Computed values

* NbTi3C4 (space group Cmmm, #65): r2SCAN meta-GGA principal plasma energy ratio ħω_p,mid/ħω_p,max 0.99, solar absorptance of a flat surface 51 %, visible light transmission (VLT) at 10 nm film thickness 26 %, localised surface plasmon Q factor (−ε1/ε2) for 633 nm light 0.00, R at 633 nm 43 %, reflectance difference between polarizations at 633 nm 1 points
* PdK2S2 (space group Immm, #71): r2SCAN+rVV10 density 3.50 g cm⁻³, decomposition energy (negative if stable) -83 meV per atom, crystal binding energy relative to isolated atoms 3.57 eV per atom
* (211) Zr4CN surface (space group Imma, #74): DFT (PBEsol) surface formation energy 2.15 J/m²
* AlCu2S3 (space group Cc, #9): r2SCAN+rVV10 r2SCAN BTE mean free path Λ50 at 50% thermal conductivity accumulation at 300 K 193.1 nm, four-phonon contribution to the total scattering rate of heat-carrying phonons at 300 K (BTE, r2SCAN) 13.2 %
* Fe2USi2 (space group I4/mmm, #139): r2SCAN meta-GGA maximum local magnetic moment 2.53 μ_B, spontaneous magnetization 0.32 T, Fermi-level spin polarization magnitude 21 %, min(E_non-FM) − EFM -5 meV per magnetic atom
* Tm4BS3 (space group Cmmm, #65): r2SCAN meta-GGA λ⟨ω²⟩ (r2SCAN, with any SOC correction) 230 meV², logarithmic average phonon frequency ω_log 20.2 meV
* Zr2N2Se (space group P63/mmc): r2SCAN meta-GGA total magnetic moment per atom 0.00 μ_B/atom
* ZnSr2O3 (space group C2/c, #15): HSE06 hybrid DFT largest eigenvalue of the κl tensor at 300 K (HSE06 + BTE) 2.15 W/m-K
* InCr3Tc2Se8 (space group R-3m): r2SCAN meta-GGA formation enthalpy -0.43 eV per atom
* Mg8Pb (space group I4/mmm): vdW-DF3-opt2 formation enthalpy -0.02 eV per atom
* Fe5YB2 (space group P4/mmm, #123): r2SCAN meta-GGA density 6.42 g cm⁻³, decomposition energy (negative if stable) 371 meV per atom, crystal binding energy relative to isolated atoms 4.85 eV per atom, DOS(EF) 0.36 per eV per atom
* Pb2Ag3Cl7 (space group Cmc2_1, #36): r2SCAN+rVV10 K0 25 GPa
* Ag4Pt3 (space group C2/m, #12): r2SCAN meta-GGA elastic shear modulus 47 GPa, Young's modulus E 128 GPa
* Cd12Sr2Li3Na (space group P-6m2, #187): r2SCAN meta-GGA atomic volume 24.1 Å³ per atom
* CsDyO2 (space group P63/mmc): r2SCAN meta-GGA K0 88 GPa
* MgZn3O4 (space group Pmn21): DD-r2SCANH with spin-orbit coupling offset of the lowest direct gap above the band gap computed with DD-r²SCANH 0.00 eV
* SrFe4Sb12 (space group Im-3): r2SCAN+DMFT at 600 K with no U on the anions and a fixed double counting visible light transmittance of a 10 nm metal film (DMFT) 12 %, Eg from paramagnetic DMFT optics 0.0 eV, ∫σ_DMFT(ω)dω/∫σ_band(ω)dω for ħω below 0.5 eV 73 %, DMFT absorption coefficient at 5000 nm 14.2 per μm, DMFT reflectance at 5000 nm 71 %, DMFT solar absorptance of a flat surface 44.6 %; vs observed: band gap 0 eV (filled skutterudite, a metal, no gap)
* Th2O(PO4)2 (space group Cmce): r2SCAN meta-GGA atomic volume 16.6 Å³ per atom
* Pt2LaB (space group P6_222, #180): r2SCAN meta-GGA minimum over directions of the r2SCAN phonon-limited resistivity ρ at 300 K 35.75 μΩ·cm
* ZnLi2GeTe4 (space group I-4, #82): strained cells' stresses (r2SCAN+rVV10) longitudinal elastic constant supplied to AMSET 48 GPa
* Ruddlesden-Popper Ba2ZrO4 (space group I4/mmm): r2SCAN meta-GGA density 6.02 g cm⁻³, decomposition energy (negative if stable) -9 meV per atom, crystal binding energy relative to isolated atoms 6.40 eV per atom
* Gd2ICl5 (space group Amm2, #38): r2SCAN meta-GGA (remark: the magnetic order is undecided) total magnetic moment per atom 1.75 μ_B/atom
* trigonal GST-147: r2SCAN+D4 atomic volume 31.9 Å³ per atom
* chalcopyrite AgAlS2 (space group I-42d): r2SCAN+rVV10 elastic shear modulus 19 GPa, Young's modulus E 52 GPa
* Pd5Co (space group Cmmm, #65): r2SCAN meta-GGA elastic shear modulus 65 GPa, Young's modulus E 174 GPa
* NaBa3O (space group P63/mmc): r2SCAN meta-GGA density 3.58 g cm⁻³, decomposition energy (negative if stable) 92 meV per atom, crystal binding energy relative to isolated atoms 3.06 eV per atom
* FeTaGe (space group Pnma, #62): DFT (PBEsol) density 12.46 g cm⁻³, decomposition energy (negative if stable) -46 meV per atom, DOS(EF) 0.82 per eV per atom
* ScNbO4 (scandium niobate) (space group Cmcm, #63), (010) surface plane: r2SCAN meta-GGA E_vac − E_VBM 7.34 eV
* TaPaO5 (space group C2/c, #15): HSE06 hybrid DFT theoretical energy gap 4.43 eV
* AgAlSeS (space group Cc): TASK theoretical Eg^dir − Eg (TASK) 0.00 eV
* SnZnSbP (space group I2_12_12_1, #24): r2SCAN+rVV10 atomic volume 26.5 Å³ per atom
* double perovskite IrLa2NaO6: r2SCAN meta-GGA atomic volume 13.4 Å³ per atom; vs observed: volume 13.35 Å³/atom (diffraction)